DFT results

Experiment gives Eu1 Ge3 Ir1 (I4mm) a bulk modulus of 100 GPa (powder, 295 K, synchrotron XRD to 38 GPa in neon).
Task: estimate the r²SCAN result for Eu1 Ge3 Ir1 (#107).
Answer: bulk modulus K 102 GPa

Experimentally, BAs (F-43m) has a bulk modulus of 148 GPa (cubic).
Task: estimate the vdW-DF-cx result for cubic BAs (F-43m).
Answer: bulk modulus K 136 GPa

As measured, Hf3N4 (I-43d) has a bulk modulus of 227 GPa (cubic (c-Hf3N4)).
Task: estimate the revPBE result for cubic Hf3N4 (I-43d).
Answer: bulk modulus K 185 GPa

Experimentally, LiI (Fm-3m) has a bulk modulus of 18.8 GPa (NaCl type).
Q: What does SCAN give for lithium iodide (#225)?
A: The bulk modulus K is 22 GPa.